Formula, Space group, Case, Theory, Remark, Result, expt.
In3GaTe2Se2, "C2, #5", "(1 0 0) face, 12.2 Å thick film", HSE06, -, theoretical minimum direct band gap 1.192 eV, -
distrontium copper trioxide (Sr2CuO3), "Immm, #71", "(0 0 1) face, 6.3 Å thick film", r2SCAN, -, work function Φ 1.95 eV, -
α-cristobalite SiO2, P41212, "neutral O vacancy, 24-atom cell, O-rich", LDA, -, E_f 5.43 eV, -
In6TeSSe4, "Cm, #8", "nanosheet, 2-layer-thick film", PBE+D3(BJ), -, CBM effective mass 0.16 m_0, -
Sn2Si5Ge7, "Imm2, #44", "neutral tin on the silicon site (site 1 of 3), supercell size: 28 atoms", PBEsol, -, average displacement of first-nearest-neighbor atoms away from the defect site 0.174 Å; greatest distance moved by any host atom 0.198 Å, -
ordered Zr0.5Ti0.5N, "R-3m, #166", -, PBEsol, -, density of states within about 0.2 eV of the Fermi energy 0.385 states/eV per atom; ⟨vF⟩ 6.912 10⁵ m/s, -
bismuthinite (bismuth sulphide), -, "nanosheet, 2-layer-thick film", LDA, -, hole eff. mass (directional harmonic avg.) 0.987 m_0, -
GeSiN2O, "P21, #4", "(1 0 0) face, 14.4 Å thick film", PBE0@PBE, -, IP 8.17 eV, -
AlB2N3, "Imm2, #44", "(1 0 0) face, 8.2 Å thick film", PBE, -, E_surf 1.64 J/m2, -
HfPtSe3Te, "Pm, #6", "nanosheet, 1L", r2SCAN+D3(BJ), doubtful, IP 4.91 eV, -
zinc-blende gallium mononitride, -, -, PET-OMat-S (machine-learned potential), -, volume 11.8 A^3/atom, GaN (P63mc): volume 11.52 Å³/atom (diffraction)
Sn4S5Se3, -, sheet, PBEsol, doubtful, IP 6.18 eV, -
zirconium sulfocarbide MAX phase, -, "neutral zirconium monovacancy, supercell size: 32 atoms", r2SCAN, -, density of states within about 0.4 eV of the Fermi energy 0.240 states/eV per atom, -
Ge4SeS3, R3m, -, PET-OMAD-S (machine-learned potential), doubtful: it includes the strain energy of another functional's geometry, formation energy referenced to the R3m phases of GeSe and GeS 5.612 meV atom⁻¹, -
MnP-type IrSi, Pnma, "(001) surface, 12.5 Å film", PBE, doubtful: it includes the strain energy of another functional's geometry, E_surf 2.41 J/m2, -
orthorhombic osmium diboride, -, -, PBE, -, density of states within about 0.4 eV of the Fermi energy 0.221 states/eV per atom, -